According to PBEsol ΔSCF on r²SCAN+rVV10 geometries, a surface O atom (bonded to 3 Mo, and to Mo of the adsorbate; 0.1 Å above the adsorbate-free surface's top heavy atom) beside reacted Mo(C6H6)2 (split into C6H6Mo (on Mo and O) and C6H6 (with no bond to the surface)) on p(2×1)-O/Mo(110) (0.5 ML, threefold hollow) (coverage 0.89 per nm²) (remark: its lab check passed, but had no case like this; other products may be lower) has a core-level O 1s binding energy (from the Fermi level, calibrated to one measured line) of 531.05 eV.
At the LDA level, polar orthorhombic (Pca21) Hf0.5Zr0.5O2 with Ge on 6.25% of the cation sites (clamped to the polar phase's (111) plane at +2% biaxial strain, in its own lowest orientation, one quasi-random Hf15Zr15Ge2O64 cell) (remark: not checked against measurements) shows an energy relative to the polar Pca21 film of 0.0 meV per formula unit.
At the RPBE ΔSCF on r²SCAN+rVV10 geometries level, a surface Ti atom (bonded to 5 N, and to Si of the adsorbate; level with the adsorbate-free surface's top heavy atom) beside the adsorbed product of the step SiMe2(NMe2)2 → SiMe2(NMe2)* + NMe2* on pristine TiN (100) facet (coverage 0.86 per nm²) (remark: its lab check passed, but had no case like this; its calibration, in a metal, may not carry over; the product may have lower forms) shows a core-level Ti 2p3/2 binding energy (from the Fermi level, calibrated to one measured line) of 454.74 eV.
According to LAK ΔSCF on r²SCAN geometries, an O atom (neighbours Ga at 1.83 Å (which has 4 O), Ga at 1.85 Å (4 O), Zn at 1.99 Å (4 O); 2.5 Å from the defect) at interstitial H (charge -1; as H on metal; nearest metals Zn at 1.6 Å, Zn at 1.9 Å, Ga at 2.2 Å, Ga at 3.0 Å and Ga at 3.1 Å) in amorphous Ga-Zn-O with Ga:Zn = 1:1 (remark: not checked against measurements; a learned potential made the glass; usually not the lowest form at this charge; without the cell's charged background, about 0.2 eV higher per unit of positive charge) has a core-level O 1s binding-energy shift (relative to its element's mean in the defect-free film) of -0.05 eV.
At the rev-vdW-DF2 level, B33 ZrAl (remark: not checked against measurements) shows a harmonic free energy of formation at 200 °C of -0.447 eV/atom, a harmonic free energy of formation at 300 °C of -0.442 eV/atom and a harmonic free energy of formation at 400 °C of -0.437 eV/atom.
According to r²SCAN+rVV10, the band of the N-N stretch of NH bonded to Al and N (mixed with the skeletal bend at Al bonded to four N; one mode per cell) at the reacting site after the step N2H4(g) → N2H3* + H* (at two bonded surface atoms (bare Al and bare N)) on clean AlN(10-10) (1.2 nm² cell) (remark: the product may have lower forms) has a mean length of the stretching bonds of 1.475 Å, a Cartesian force constant between the bond's two atoms (along the bond) of 15.6 eV/Å² and a share of the named motion in the band of 63 %.
At the ωB97M-V//ωB97X-D3(BJ) level, the ionizing electron–Al(CF3)2 collision producing Al(CF3) + CF3⁺ + 2e in the gas phase (remark: not checked against measurements) shows a thermochemical threshold energy at 0 K of 10.44 eV.
At the RPBE level, Pd2In3 (space group P-3m1, #164) shows a lattice constant a of 4.6746 Å and a lattice constant c of 5.6483 Å. In experiments on Pd2In3 (P-3m1), a = 4.537, c = 5.508 Å.